According to DFT (r2SCAN), Si<sub>5</sub>CGe<sub>4</sub> (space group R3m, no. 160) (uniaxially strained by -3% along [0001], zero transverse strain) has a calculated E<sub>gap</sub> of 0.00 eV.
According to hybrid DFT (HSE06), BaNa<sub>2</sub>Mg (space group Fm-3m, no. 225) (lattice parameters set to BaCa<sub>2</sub>Mg values) has a calculated E<sub>gap</sub> of 0.00 eV.
According to HISS, Mg<sub>2</sub>Pb<sub>3</sub>S<sub>3</sub>Se<sub>2</sub> (space group R-3m, no. 166) has a calculated E<sub>gap</sub> of 1.20 eV.
At the hybrid DFT (HSE06) level, Ba<sub>2</sub>SrAl<sub>2</sub>As<sub>4</sub> (space group C2/m, no. 12) (lattice parameters set to Ba<sub>2</sub>CaAl<sub>2</sub>As<sub>4</sub> values) shows a calculated E<sub>gap</sub> of 0.72 eV.
According to DD-r2SCANH, CdSrICl<sub>3</sub> (space group R3m, no. 160) has a calculated E<sub>gap</sub> of 4.23 eV.
At the hybrid DFT (HSE06) level, TiMoGe<sub>2</sub>Si<sub>2</sub> (space group Amm2, no. 38) ([001] axis strained uniaxially by +2%) shows a calculated E<sub>gap</sub> of 0.00 eV.
Experimentally, unstrained Pt0.5Ni0.5 (alloy, disordered fcc, Fm-3m) has a band gap of 0 eV (a metal, no gap). According to HISS, NiPt (space group Pm-3m) (on the lattice of NiAl) has a calculated E<sub>gap</sub> of 0.00 eV.
According to hybrid DFT (HSE06), LaGa2Cu3O6 (space group C2/m) has a calculated E<sub>gap</sub> of 2.59 eV.
At the rMS-RPBEl level, ordered In<sub>0.75</sub>Al<sub>0.25</sub>Sb (space group R3m, no. 160) (remark: doubtful: the gap is so narrow that the bands may be crossed or inverted) shows a calculated E<sub>gap</sub> of 0.02 eV.
Experimentally, Ga2AlN3 (alloy, P63mc) has a band gap of 4.09 eV (film, photoluminescence peak). At the PBEsol+D3(BJ) level, Ga<sub>2</sub>AlN<sub>3</sub> (space group I-4m2, no. 119) (pressure: 7.5 GPa) shows a calculated E<sub>gap</sub> of 2.73 eV.
At the optB86b-vdW level, LuSiS (space group P4/nmm, no. 129) shows a calculated E<sub>gap</sub> of 0.00 eV.
According to PBE0, Cs<sub>2</sub>K<sub>2</sub>OAt<sub>2</sub> (space group I4/mmm, no. 139) has a calculated E<sub>gap</sub> of 2.96 eV.